{"formula": "In4BAs3Sb2", "sg": "Cm, no. 8", "xc": "TASK", "calculated band-gap energy [eV]": 0.27}
{"formula": "kesterite-type SnZnCu2Se4", "case": "[110]–[001] shear strain: +1.5%", "xc": "PET-OMAD-S+D3(BJ) (machine-learned potential)", "ΔE vs. the undeformed cell [meV/atom]": 0.534, "shear stress component [GPa]": 0.518}
{"formula": "barium calcium bismuth hydride (BaCaBiH)", "sg": "P-6m2, no. 187", "xc": "LDA", "volume [Å3/atom]": 27.4}
{"formula": "Ti3Co2Cu intermetallic", "sg": "P4/mmm, no. 123", "xc": "PBEsol", "ΔEf [eV atom⁻¹]": -0.30}
{"formula": "V2Ir3Ga intermetallic", "sg": "P4/mmm, no. 123", "xc": "LDA", "remark": "doubtful: it includes the strain energy of another functional's geometry", "ΔEf [eV atom⁻¹]": -0.47}
{"formula": "TiSnTe4", "sg": "P3m1", "case": "+1.5% biaxial strain in the (0001) plane", "xc": "rVV10", "remark": "without LO-TO splitting", "top zone-centre optical mode [1/cm]": 208}
{"formula": "hafnium titanium sulfide (HfTi2S6)", "sg": "R-3, no. 148", "xc": "PET-OMat-S+D3(BJ) (machine-learned potential)", "ΔEf [eV atom⁻¹]": -1.49}
{"formula": "Y4MoAl3 intermetallic", "sg": "I4/mmm, no. 139", "xc": "PBEsol", "DOS near EF (about ±0.2 eV) [states/eV per atom]": 0.740, "G_VRH [GPa]": 39.77, "Young's modulus (Voigt–Reuss–Hill average) [GPa]": 101.6, "single-crystal elastic constant C11 [GPa]": 146.2, "single-crystal elastic constant C12 [GPa]": 20.07, "single-crystal elastic constant C13 [GPa]": 61.25}
{"formula": "HgCu2SiSeS2Te", "sg": "Cm, no. 8", "case": "under uniaxial strain of -1.5% in the [100] direction", "xc": "r2SCAN", "ΔE vs. the undeformed cell [meV/atom]": 1.467, "longitudinal stress in uniaxial tension (+) or compression (−) [GPa]": -1.399}
{"formula": "TaPtCoAl intermetallic", "sg": "P4mm, no. 99", "xc": "PET-OMat-S (machine-learned potential)", "volume [Å3/atom]": 14.1}
{"formula": "V3Ir5 intermetallic", "sg": "Amm2, no. 38", "xc": "HSE06", "DOS near EF (about ±0.2 eV) [states/eV per atom]": 0.520, "G_VRH [GPa]": 169.5, "Young's modulus (Voigt–Reuss–Hill average) [GPa]": 435.0, "Poisson's ratio (Voigt–Reuss–Hill average)": 0.283, "polycrystalline longitudinal sound velocity [km/s]": 5.721, "transverse sound velocity vt of the polycrystalline aggregate [km/s]": 3.147}
{"formula": "Hf2Mn intermetallic", "sg": "I4/mmm, no. 139", "case": "in the unit cell of Ta2Mn", "xc": "PBEsol+DMFT", "largest persistent d-electron local moment in the paramagnet [μB]": 0.401, "largest instantaneous d-shell magnetic moment [μB]": 1.796, "quasiparticle mass enhancement": 1.218}
{"formula": "tantalum molybdenum nitride (Ta2MoN3)", "sg": "R32, no. 155", "case": "under uniaxial strain of -1% in the [0001] direction", "xc": "HISS", "softest optical mode frequency at q = 0 (negative if unstable) [1/cm]": 188.9}
{"formula": "Zr2Ti3Ir", "sg": "R-3m", "xc": "SCAN+rVV10", "DOS near EF (about ±0.2 eV) [states/eV per atom]": 1.067}
{"formula": "Cd3MgSeTe3", "sg": "R3m, no. 160", "case": "[11-20]–[0001] shear strain: +2.4%", "xc": "PET-OMat-S (machine-learned potential)", "remark": "without LO-TO splitting", "top zone-centre optical mode [1/cm]": 245}
{"formula": "Ta4Nb4MnFe", "sg": "Cmmm", "case": "+1.6% uniaxial strain along [010]", "xc": "PBEsol", "DOS near EF (about ±0.2 eV) [states/eV per atom]": 0.761, "longitudinal stress in uniaxial tension (+) or compression (−) [GPa]": 4.045}
{"formula": "yttrium niobium oxide (YNbO4)", "sg": "P2/c, no. 13", "case": "7.5 GPa", "xc": "r2SCAN+D3(BJ)", "volume [Å3/atom]": 11.6, "measured": "YNbO4 (C2/c) at ambient pressure: volume = 12.36 Å³/atom (diffraction)"}
{"formula": "V2Cu intermetallic", "sg": "P2_1/m, no. 11", "xc": "HSE06", "DOS near EF (about ±0.2 eV) [states/eV per atom]": 0.597}
{"formula": "IrCu3 intermetallic", "sg": "I4/mmm, no. 139", "xc": "PET-MAD-S 1.6 (machine-learned potential)", "remark": "without LO-TO splitting", "top zone-centre optical mode [1/cm]": 241}
{"formula": "copper silicide (Cu4Si)", "sg": "I4/m, no. 87", "case": "under uniaxial strain of +2.25% in the [001] direction", "xc": "OFR2", "DOS near EF (about ±0.2 eV) [states/eV per atom]": 0.266, "ΔE vs. the undeformed cell [meV/atom]": 2.099, "longitudinal stress in uniaxial tension (+) or compression (−) [GPa]": 2.764}
{"formula": "Sc2Zn2Sn intermetallic", "sg": "Cmmm, no. 65", "xc": "r2SCAN", "volume [Å3/atom]": 19.1}
{"formula": "ordered Sr0.5Ca0.5O", "sg": "P4/mmm, no. 123", "case": "3:3 superlattice", "xc": "r2SCAN", "directionally averaged lattice thermal conductivity κL at 300 K [W/(m·K)]": 7.100, "lattice contribution to the thermal conductivity normal to the c axis at 300 K [W/(m·K)]": 7.658, "c-axis phonon thermal conductivity κph at T = 300 K [W/(m·K)]": 5.984, "average lattice thermal conductivity of the isotopically pure crystal at 300 K [W/(m·K)]": 7.133}
{"formula": "TiV2Ru intermetallic", "sg": "F-43m, no. 216", "xc": "SevenNet-0 (machine-learned potential)", "remark": "without LO-TO splitting", "top zone-centre optical mode [1/cm]": 167}
{"formula": "Sc2Y4ZnMgN2", "sg": "I4/mmm, no. 139", "xc": "r2SCAN+D3(BJ)", "DOS near EF (about ±0.4 eV) [states/eV per atom]": 0.584}